{"compound": "hexagonal Mg2Ni", "space_group": "P6_222", "method": "r²SCAN", "volume per atom [Å3/atom]": 16.7, "expt.": "volume 17.17 Å³/atom (diffraction)"}
{"compound": "NaY11Zr3TcO24", "space_group": "P1", "method": "HSE06", "theoretical band-gap energy [eV]": 1.98}